SrRhAs (P213) / optB88-vdW (remark: doubtful: it includes the strain energy of another functional's geometry) / energy of formation: -0.86 eV per atom
beta-CuCNS (P63mc), Co at the Cu position, 1 in every 8 substituted / DD-RSH-CAM / calculated widest gap near the Fermi level: 3.793 eV / calculated gap between filled and empty levels: 3.793 eV / net spin moment of the cell: 2 μB / largest spin moment on one atom: 1.934 μB [experiment: undoped CuCNS (P63mc): band gap 3.6 eV]
tau-Co20Al3B6, O at the B position, 1 in every 6 substituted / r²SCAN / lattice constant a: 10.45 Å / mean distance from the doped site to its 8 nearest neighbours: 2.102 Å / change in volume per atom: 1.377 %
LaCuIn2, thin (001)-oriented layer, approximately 11 Å thick, indexed in the unit cell of the ordered structure / r²SCAN / calculated band gap: 0.00 eV
SrAuCuGe2 (I-4m2), Sn at the Ge position, 1 in every 10 substituted / optB88-vdW / density of states within about 0.4 eV of the Fermi level: 0.326 states/eV per atom
PtPd2Au (11-20) surface (C2/m), 4.2 Å thin film / vdW-DF2 (remark: doubtful: it includes the strain energy of another functional's geometry) / surface energy: 1.18 J/m²
AgCd2InS4 (Cm), Zn at the Cd position (site 2 of 2), 1 in every 8 substituted / DSH / calculated widest gap near the Fermi level: 1.739 eV / calculated gap between filled and empty levels: 1.739 eV
Cs2ReFBr5 (I4mm) / HISS (remark: not the ground state) / calculated band gap: 3.57 eV
GaAl2B2P2N3 (Cm) / TM (remark: doubtful: it includes the strain energy of another functional's geometry) / energy of formation: -0.40 eV per atom
ScGa3Al2N6 (P-4m2), neutral Al vacancy, simulation box of 48 atoms / DSH (remark: doubtful) / calculated widest gap near the Fermi level: 1.980 eV
Fe3Ga2 (11-20) surface (R-3m), 6.1 Å thin film / vdW-DF-cx / work function: 4.52 eV
Nb2MoSi (P42/mmc) / rev-vdW-DF2 / density of states within about 0.4 eV of the Fermi level: 0.686 states/eV per atom
InN (I4/mmm), neutral N vacancy, In-rich chemical potentials, 32 atoms per supercell, biaxial ε∥ = -2.4% in (001) / LAK (remark: doubtful: it includes the strain energy of another functional's geometry) / defect formation energy: 2.77 eV
ZrSc2Pt3Zn3 (Amm2) / HSE / energy of formation: -0.98 eV per atom
Co4ZnGa3 (P4/mmm), (110) surface, 4.0 Å film / HISS (remark: doubtful) / work function: 4.52 eV
Be2SeTe (I-42d) / WC / mean electron mass: 0.30 electron masses
Pb3Zr2TiO9 (P3m1), neutral O vacancy (next to 1 Ti), simulation box of 30 atoms / r²SCAN / largest shift of a host atom: 0.506 Å
SrN (001) surface (C2/m), 13.3 Å thin film / BEEF-vdW / work function: 2.20 eV
SrNbNO2 (Ima2), Ge at the N position, 1 in every 6 substituted / PBE0 / calculated widest gap near the Fermi level: 0.664 eV / calculated gap between filled and empty levels: 0.000 eV [experiment: undoped SrNbNO2 (alloy, I4/mcm): band gap 1.9 eV (optical absorption edge)]
LaAu4ZnAl2 (R-3m), neutral Al-on-Au antisite defect (4-fold site), pure-element reservoirs, 32-atom supercell / r²SCAN+SOC / defect formation energy: 0.84 eV
Sr5Ga2 (C2/c) / BEEF-vdW (remark: doubtful: it includes the strain energy of another functional's geometry) / energy of formation: -0.24 eV per atom
Fe4GaGe3 (R3) / GGA-PBEsol / density of states within about 0.4 eV of the Fermi level: 0.853 states/eV per atom / spin polarisation near the Fermi level: -53.35 % / largest spin moment on one atom: 1.408 μB
Y2ZnGeN4 (Pm), As at the N position (next to 2 Ge), 1 in every 16 substituted / r²SCAN+D3(BJ)-ATM / substitution energy: -1.54 eV
ScTaS4 (P2/m) / r²SCAN-L (remark: doubtful: it includes the strain energy of another functional's geometry) / energy of formation: -1.50 eV per atom